Simulation summary

Q: What does hybrid DFT (HSE06) give for Ga4GeBi2Se [I-42m]?
A: The volume per atom is 28.0 Å3/atom.

Q: What does PET-OMAD-S (machine-learned potential) give for BeHgZnS3 [Imm2] ((100) plane strained biaxially by -1.5%)?
A: The volume per atom is 18.8 Å3/atom.

Q: What does DFT (r2SCAN) give for Li2Ga [Cmcm]?
A: The volume per atom is 15.3 Å3/atom.
Experimentally, it has a volume of 15.83 Å³/atom (diffraction).

Q: What does DFT (PBEsol) give for ZnO [P3m1] (-1.2% biaxial strain in the (0001) plane)?
A: The volume per atom is 11.6 Å3/atom.
In the lab, unstrained ZnO (P63mc) shows a volume of 11.90 Å³/atom (298 K, diffraction).

Q: What does MACE-MPA-0 (machine-learned potential) give for Sr2WCO6 [P-1]?
A: The volume per atom is 12.2 Å3/atom.

Q: What does DFT (LDA) give for TaTiB4 [P6/mmm]?
A: The volume per atom is 8.5 Å3/atom.

Task: estimate the MACE-MPA-0 (machine-learned potential) result for V3N [P6322].
Answer: volume per atom 11.7 Å3/atom

Task: estimate the MACE-MPA-0 (machine-learned potential) result for PbBi2SnO6 [R3].
Answer: volume per atom 16.4 Å3/atom

Q: What does SOGGA11 give for LaAg2Ga2 [I4/mmm]?
A: The volume per atom is 22.0 Å3/atom.

Q: What does SevenNet-l3i5 (machine-learned potential) give for MgTiCuZn [F-43m]?
A: The volume per atom is 15.5 Å3/atom.

Q: What does r2SCAN+D3(BJ) give for SnCl4 [C2/c] (at 3 GPa)?
A: The volume per atom is 25.0 Å3/atom.

Task: estimate the r2SCAN+SOC result for TiZrMoSi6 [P2].
Answer: volume per atom 14.6 Å3/atom

Task: estimate the DFT (r2SCAN) result for Nb2VMn3 [P4/mmm] ((110) plane strained biaxially by +2%).
Answer: volume per atom 13.7 Å3/atom

Task: estimate the hybrid DFT (HSE06) result for ZrTiGe2O8 [Immm] (under 2.5 GPa pressure).
Answer: volume per atom 10.3 Å3/atom

Task: estimate the r2SCAN-L result for Ir6SiGe [I-42m].
Answer: volume per atom 14.3 Å3/atom

Task: estimate the DFT (LDA) result for Cd2MnI6 [P-31m].
Answer: volume per atom 33.2 Å3/atom